First-principles data

InAl5AsSb5 (space group P3m1), +3% biaxial strain in the (11-20) plane / TM / volume 30.0 Å³/atom
Nb3Fe2Pd (space group P4/mmm) / MACE-MPA-0 (machine-learned potential) / volume 15.3 Å³/atom
cesium lithium cadmium telluride (CsLiCdTe2) (space group I-4m2) / WC / volume 32.7 Å³/atom
HfTiSe2Te2 (space group Pm), +1.5% (100) biaxial strain / r2SCAN+D3(BJ) / volume 26.9 Å³/atom
rock salt thallium(I) bromide (space group Fm-3m) / r2SCAN / volume 37.3 Å³/atom; vs expt.: TlBr (Pm-3m): volume = 31.52 Å³/atom (diffraction)
NbRu3Si2 (space group P4/mmm) / r2SCAN / volume 13.4 Å³/atom
TaWCN (space group P-6m2) / MS1 / volume 10.6 Å³/atom
chalcopyrite cadmium silicon arsenide / PBEsol / volume 23.7 Å³/atom
MgCd2ZnSe4 (space group Pm), at 2 GPa / optB88-vdW / volume 26.2 Å³/atom
Mg3AgCu2 intermetallic (space group P-3m1) / r2SCAN / volume 16.2 Å³/atom
KScSSe (space group P3m1) / mBEEF / volume 27.3 Å³/atom
PbZn3Se3Te (space group P3m1) / r2SCAN+rVV10 / volume 26.7 Å³/atom
monoclinic Cu2GeS3 (space group Cc) / r2SCAN+D3(BJ) / volume 18.0 Å³/atom
Ga2Al3Se8 (space group C2/m) / LDA / volume 21.4 Å³/atom
B2 RhGa (space group Pm-3m) / WC / volume 13.7 Å³/atom; vs expt.: volume = 13.55 Å³/atom (diffraction)
magnesium gallium telluride (MgGa2Te4) (space group I-4) / PET-OMat-S (machine-learned potential) / volume 33.5 Å³/atom
Zr2MoAu intermetallic (space group Fm-3m), +1% (001) biaxial strain / PET-OMat-S (machine-learned potential) / volume 19.3 Å³/atom
Rb2CsKAg4S4 (space group C2/m) / SCAN+rVV10 / volume 26.6 Å³/atom
K2HfH6 (space group P-62m), +1% biaxial strain in the (0001) plane / TM / volume 12.3 Å³/atom
magnesium zinc tungsten nitride (MgZn2WN4) (space group I-42m) / PBEsol / volume 12.3 Å³/atom
L12 CrPd3, -1.5% uniaxial strain parallel to [001] / r2SCAN+rVV10 / volume 14.5 Å³/atom
zinc indium tin oxide (ZnIn2SnO6) (space group R3) / MACE-MPA-0 (machine-learned potential) / volume 12.5 Å³/atom
tin dioxide (space group Pnma) / SevenNet-l3i5 (machine-learned potential) / volume 12.2 Å³/atom; vs expt.: SnO2 (P42/mnm): volume = 11.97 Å³/atom (diffraction)
zinc silicon nitride (space group R3m), at p = 5 GPa / rev-vdW-DF2 / volume 10.3 Å³/atom
calcium phosphide (space group P-3m1) / PBEsol / volume 25.2 Å³/atom
lead cadmium tin selenide (Pb2CdSnSe4) (space group R3m), -0.8% uniaxial strain parallel to [0001] / MACE-MPA-0 (machine-learned potential) / volume 27.8 Å³/atom
ZrW (space group Fd-3m) / LDA / volume 17.6 Å³/atom
KNa2BN2 (space group I4/mmm) / PBEsol / volume 15.1 Å³/atom
lithium thallium titanium fluoride (LiTlTiF6) (space group P312) / r2SCAN / volume 15.8 Å³/atom
MnRu2Bi intermetallic (space group Fm-3m) / HISS / volume 15.7 Å³/atom
8H-zinc sulphide (space group P63mc), at p = 12 GPa / optPBE-vdW / volume 17.9 Å³/atom; vs expt.: ZnS (8-layer polytype, P63mc) at ambient pressure: volume = 19.71 Å³/atom (diffraction)
wurtzite-stannite MgCu2SiSe4, -2.4% uniaxial strain parallel to [010] / LDA (remark: doubtful: the cell isn't fully relaxed) / volume 21.1 Å³/atom; vs expt.: unstrained MgCu2SiSe4 (Pmn21): volume = 21.98 Å³/atom (293 K, diffraction)